formula, space group, system, measured, functional, remark, result
CaZnBi₂, P4/nmm, (102)-oriented surface, -, r²SCAN, -, E_surf 0.35 J/m2
IrCuB, Fdd2, -, volume 11.74 Å³/atom (diffraction), r²SCAN, -, volume 11.7 Å3/atom
γ-In2Se3, P61, (10-10) surface, -, "band alignment (HSE06, as a correction to r2SCAN+rVV10)", a learned potential puts a cut that couldn't be used 0.12 J/m² lower, minimum band offset relative to CdTe (HSE06) -0.20 eV; HSE06 hole injection barrier from CdTe at the lowest-energy surface 0.59 eV; HSE06 CBO vs. CdTe at the lowest-energy facet -0.20 eV
pyrochlore Y₂V₂O₇, -, -, -, r²SCAN, -, E_f -3.26 eV/atom
fcc Pb, -, (111)-oriented surface, "Pb (fcc, Fm-3m): mean surface energy 0.56 J/m²", r2SCAN+rVV10, -, E_surf 0.48 J/m2
AgTeO3, P21/m, -, -, r2SCAN+rVV10, -, theoretical density 6.95 g/cm^3; E_compound − E_competing phases -2 meV/atom; E_coh per atom 3.70 eV/atom
chalcopyrite ZnGeP2, I-42d, pair: Ge Zn, -, "PET-MAD scaled to r2SCAN, in a cluster expansion on structures that the potential relaxed and DFT didn't", -, "DFT-scaled disordering temperature from a machine-learning potential's cluster expansion 1930 K; T for full site disorder (MLIP-based CE, DFT-scaled) 1960 K; antisite defect fraction x_AS(1000 K) from a DFT-scaled MLFF cluster expansion 0.0 %; E_ord (MLIP-CE, scaled to DFT) 99 meV/atom"
CaThNb₂O₈, C2, -, -, r²SCAN, -, volume 13.0 Å3/atom
ordered Hf₀.₂₅Ti₀.₇₅O₂, P2/c, Pt substitutional on Ti, -, "the study of a defect (r2SCAN, against HSE06's band edges)", -, "energy of formation of the defect with the Fermi energy at the gap centre, in the growth limit that favours it 0.65 eV; mid-gap defect formation energy minimised over sites and allowed chemical potentials 0.65 eV"
InAl₂P₃, Cc, -, -, "the study of doping limits (r2SCAN, against HSE06's band edges)", -, n-type dopability limit below the conduction-band minimum (CBM) -0.49 eV; VBM-referenced Fermi energy at the hole-doping limit -0.10 eV
K3GdI6, C2, -, -, "r2SCAN+U ΔSCF, scaled to measurement", -, estimated lowest 4f→5d absorption energy of Ce³⁺ 3.22 eV
CaSnO3, Pnma, -, -, "the study of doping limits (r2SCAN, against HSE06's band edges)", -, VBM-referenced Fermi energy at the hole-doping limit 1.47 eV; n-type dopability limit below the conduction-band minimum (CBM) -0.32 eV
Re4As6Se3, R3m, -, -, r2SCAN+rVV10, -, shear modulus G 74 GPa; Young's modulus of elasticity 182 GPa
Ca4CoO6, R-3c, (11-20) surface, -, the study of adsorption in HSE06+D4 (starting from r2SCAN's structures), -, H adsorption energy (HSE06+D4) -2.08 eV
MgTi₄Co₅, P4/mmm, -, -, r2SCAN+rVV10, the magnetic order is undecided, magnetic moment 0.32 Bohr magnetons per atom
Pd₂AuHg, Fm3̄m, (211)-oriented surface, -, RPBE, -, work function Φ 4.62 eV
CaCuAs₂O₇, P2₁/c, -, -, PBEsol, -, theoretical density 4.32 g/cm^3; E_compound − E_competing phases 76 meV/atom
K2Pd2Sb, R-3m, -, -, r²SCAN, -, theoretical VBM–CBM gap 0.00 eV
Ta₈Ir, R3̄, (31̄2̄1)-oriented surface, -, r²SCAN, -, E_surf 2.91 J/m2
HfTa₂C₂, Immm, -, -, r²SCAN, -, shear modulus G 145 GPa; Young's modulus of elasticity 359 GPa
Ti₃VC₄, Cmmm, (201)-oriented surface, -, "RPA, on RPBE's structures", -, RPA adsorption energy of CO -0.27 eV
HgZn₂Te₃, Cc, -, -, HSE06+D3, -, magnetic moment 0.00 Bohr magnetons per atom
ordered Mg₀.₈Cd₀.₂S, P3m1, -, -, r2SCAN+rVV10, -, shear modulus G 19 GPa; Young's modulus of elasticity 52 GPa
Nb₃S₄, P6₃/m, (101̄0)-oriented surface, -, "learned potential, on a structure that it relaxed and DFT didn't", -, "ΔE_H* (MLFF energy and relaxation, not DFT-relaxed) -1.03 eV"
HgIn₂Se₄, I4̄, -, -, r2SCAN+rVV10, -, E_f -0.57 eV/atom
Hf5ZrN6, P63/mmc, -, -, r²SCAN, -, theoretical density 12.62 g/cm^3; E_compound − E_competing phases 0 meV/atom; E_coh per atom 7.45 eV/atom; Fermi-level density of states 0.08 per eV per atom
ordered MgTe₀.₇₅Se₀.₂₅, P4̄m2, -, -, r2SCAN+rVV10, -, E_f -1.12 eV/atom
Ag₃AuCd, Cm, (312̄)-oriented surface, -, the study of adsorption in HSE06 (starting from r2SCAN's structures), on one of two sides that nearly tie, adsorption energy E_ads of H at the HSE06 level 0.11 eV; adsorption energy E_ads of Cl at the HSE06 level -0.69 eV; E_ads(H) − E_ads(Cl) (HSE06) 0.81 eV
SrY₂Si₃O₁₀, P1̄, -, -, r2SCAN+rVV10, -, magnetic moment 0.00 Bohr magnetons per atom
YAlSe₃, Pm, -, -, r2SCAN+rVV10, -, theoretical density 4.22 g/cm^3; E_compound − E_competing phases 25 meV/atom; E_coh per atom 4.81 eV/atom
Fe5Si3, P63/mcm, (0001) surface, -, r²SCAN, -, work function Φ 3.98 eV
zinc-blende InP, F-43m, -, volume 25.41 Å³/atom (diffraction), r2SCAN+rVV10, -, volume 25.5 Å3/atom